{"compound": "ε1-Cu3Ge", "space_group": "Pmmn", "method": "BEEF-vdW", "remark": "doubtful: it includes the strain energy of another functional's geometry", "formation energy [eV per atom]": 0.03}
{"compound": "orthorhombic Zr3Bi2Sn", "space_group": "Cmcm", "method": "WC", "density of states within about 0.4 eV of the Fermi level [states/eV per atom]": 0.840}
{"compound": "monoclinic TlInCl6", "space_group": "C2", "system": "biaxial ε_∥ = -1.2%, (001) plane", "method": "mBEEF", "electron effective mass [electron masses]": 1.10}
{"compound": "hexagonal Lu3O", "space_group": "P6_322", "method": "SevenNet-l3i5 (machine-learned potential)", "lowest optical phonon at the zone centre (negative if imaginary) [cm⁻¹]": 41.69}
{"compound": "monoclinic V2W2Mo3", "space_group": "C2/m", "method": "PET-OMAD-S (machine-learned potential)", "remark": "without LO-TO splitting", "highest zone-center phonon [cm⁻¹]": 274}
{"compound": "orthorhombic CH4N2Te", "space_group": "P2_12_12", "method": "rVV10", "hole mass (harmonic mean over directions) [m_e]": 0.862}
{"compound": "rhombohedral Y6IrS12", "space_group": "R-3", "method": "r2SCAN", "remark": "doubtful: the result may have an error that comes from the set-up or the analysis", "mean distance from the S site to its first shell of neighbours [Å]": 2.673}
{"compound": "LiVSe2", "space_group": "R3m", "method": "PET-OMAD-S (machine-learned potential)", "bulk modulus [GPa]": 69}
{"compound": "paraelectric LiTaO3", "method": "SevenNet-l3i5 (machine-learned potential)", "formation energy [eV per atom]": -2.70, "experiment": "LiTaO3 (hexagonal, R3c): formation enthalpy -1419.2 kJ/mol (298 K)"}
{"compound": "Sc3Cd2In", "space_group": "P4/mmm", "system": "-1.2% biaxial strain in the (100) plane", "method": "PET-OMat-S (machine-learned potential)", "energy relative to the unstrained cell [meV/atom]": 1.059, "mean in-plane stress, positive in tension [GPa]": -0.623}
{"compound": "tetragonal V8Ni", "space_group": "I4/mmm", "method": "MACE-MPA-0 (machine-learned potential)", "formation energy [eV per atom]": -0.05}
{"compound": "1T-PdSe2", "space_group": "P-3m1", "system": "+2.4% [0001] uniaxial strain", "method": "PBEsol", "calculated band gap [eV]": 0.00, "experiment": "unstrained PdSe2 (layered pentagonal, Pbca): band gap 0.5 eV (optical transmission and reflection)"}